Simulation summary

antiperovskite MgCCo₃, ferromagnetic order by GGA-PBE -> net magnetization 0.2 μB per atom
GeSi₂N₄ (Cc), -2% uniaxial deformation along [001] by HSE06@PBE -> theoretical bandgap 4.9 eV
MoVGeSi₃ (Amm2) by GGA-PBEsol -> volume 13 Å³ per atom
CuIn2 (P-3m1), at 4 GPa by GGA-PBEsol -> DOS within ~0.2 eV of EF 0.310 states/eV per atom, Fermi-surface average of vF 11.32 10⁵ m/s
TiO₂ (titania) (Fd3̄m) by GGA-PBE -> volumetric mass density 1.788 g cm⁻³, mean nearest-neighbor separation 1.819 Å, lattice constant a 8.404 Å, ⟨dNN⟩ (Ti site, 4-fold coordination) 1.819 Å; vs experimental value: TiO2 (rutile, P42/mnm): density 4.2 g/cm³ (specific gravity)
ScBiSnSe₄, freestanding sheet by GGA-PBE (remark: doubtful) -> ionisation energy 6.1 eV
CdCs₂SeSO₆ (R3m) by MACE-MPA-0+D3(BJ) (machine-learned potential) -> volume 19 Å³ per atom
LuLiO₂ (R3̄m) by GGA-PBEsol -> theoretical Eg^dir 4.189 eV
Sn₂GeSi₄ (R3m), +1% biaxial strain parallel to (0001) by GFN1-xTB (tight binding) -> volume 25 Å³ per atom
FeNiPBr, freestanding sheet, +1.6% in-plane uniaxial strain perpendicular to the shortest lattice vector by PET-OMat-S (machine-learned potential) (remark: without LO-TO splitting) -> top zone-centre optical mode 381 1/cm
SrAl2TiO6 (P4/mmm) by rigid-ion Morse (force field) (remark: without LO-TO splitting) -> top zone-centre optical mode 857 1/cm
paraelectric LiNbO3 (R-3c), at 10 GPa by GGA-PBEsol -> ΔV/V -5.524 %
ordered GaTe₀.₂₅Se₀.₂₅S₀.₅ (P3m1) by GW (G0W0 from PBE) -> theoretical bandgap 1.1 eV
β-NaFeO2-type lithium indium sulfide, shear strain of +0.75% between the [100] and [010] directions by GGA-PBE -> lowest Γ-point phonon frequency excluding acoustic modes (imaginary reported as negative) 55.57 1/cm
CuGe₃Te₄ (Cmmm), +1.6% uniaxial deformation along [001] by r²SCAN -> DOS within ~0.2 eV of EF 0.412 states/eV per atom
cubic Laves phase V₂Hf by GGA-PBE -> volume 16 Å³ per atom; vs experimental value: volume 16.87 Å³/atom (diffraction)